DFT results

## LaPtAs in I41md, (110) surface, 5.9 Å film
TM results
remark: doubtful: it includes the strain energy of another functional's geometry
E<sub>surf</sub>: 1.1 J/m^2

## Pt<sub>6</sub>Zn<sub>8</sub>Al(0001) surface in R-3, No. 148, 10.3 Å slab
PBEsol results
E<sub>surf</sub>: 1.3 J/m^2

## In<sub>2</sub>Ga<sub>5</sub>As<sub>6</sub>Sb in Imm2, No. 44, neutral Ga-on-As antisite defect (site 4 of 6), 28-atom simulation cell
r2SCAN results
mean outward displacement of first-shell atoms from the defect site: -0.001 Å
largest host-atom relaxation distance: 0.029 Å

## Au<sub>6</sub>Cu<sub>5</sub>In in P2/m, No. 10
r2SCAN results
ΔE<sub>f</sub>: -0.1 eV/atom

## Hf<sub>2</sub>Sn<sub>2</sub>Ge<sub>4</sub>SO<sub>15</sub> in Cm, No. 8, two solute atoms near each other
PBEsol results
remark: doubtful: the cells may differ in a second way, such as a distortion that only some of them made, so their differences needn't come from the stated change
energy of the pair relative to the two isolated defects: -0.774 eV

## AlPSiS in P3m1, No. 156
PET-OMat-S+D3(BJ) (machine-learned potential) results
remark: without LO-TO splitting
maximum zone-center phonon frequency (no LO-TO splitting): 530 1/cm

## Ta<sub>4</sub>WRu, thin film exposing the (110) face, ~9 Å thick, outermost Ru replaced by Co
PBEsol results
WF: 4.5 eV

## ZrVMn<sub>4</sub> in F-43m, No. 216, neutral Zr vacancy, 24-atom simulation cell
PBEsol+DMFT results
largest local d moment surviving at long times in the paramagnet: 0.819 μB
largest unscreened (instantaneous) d-shell local moment: 2.205 μB

## SrMg<sub>2</sub>Zn<sub>2</sub>In<sub>2</sub> in R-3m, No. 166
HSE06 results
D(E) averaged from about 0.4 eV below to about 0.4 eV above E<sub>F</sub>: 0.263 states/eV per atom

## Ga<sub>4</sub>P<sub>3</sub>As in P222<sub>1</sub>, No. 17
HSE06 results
calculated max. energy gap near E<sub>F</sub>: 2.104 eV
calculated occupied-unoccupied gap: 2.104 eV
expt.: GaP0.75As0.25 (alloy, F-43m): band gap = 2.12 eV (300 K, indirect, single-crystal epitaxial film, optical measurement)

## Ta<sub>2</sub>Mo<sub>2</sub>CN(11-20) surface in P-3m1, No. 164, 9.3 Å slab
MVS results
D(E) averaged from about 0.2 eV below to about 0.2 eV above E<sub>F</sub>: 0.553 states/eV per atom

## CuSeO<sub>4</sub> in C2/c, No. 15, Nb substitutional on Se, 1 of 6 replaced
MACE-MPA-0 (machine-learned potential) results
energy of substitution: -5.5 eV

## Ca<sub>2</sub>Ni<sub>3</sub>CuSi<sub>2</sub> in P3m1, No. 156
HSE06 results
D(E) averaged from about 0.2 eV below to about 0.2 eV above E<sub>F</sub>: 0.398 states/eV per atom

## SnGe<sub>3</sub>Si in Cm, No. 8, Ga substitutional on Ge (site 4 of 6), 1 of 18 replaced
PBEsol results
remark: doubtful
energy of substitution: 0.0 eV

## cubic CeO<sub>2</sub>(111) surface, 12.5 Å slab
r2SCAN results
valence band maximum below the vacuum level: 6.6 eV
expt.: CeO2 (Fm-3m): ionisation energy = 7.55 eV (film, (111) face, photoelectron spectroscopy)

## Cu<sub>2</sub>CdSnSTe<sub>3</sub> in Cm, No. 8, P substitutional on Te (site 2 of 2), 1 of 12 replaced
HSE06 results
calculated max. energy gap near E<sub>F</sub>: 0.716 eV
calculated occupied-unoccupied gap: 0.000 eV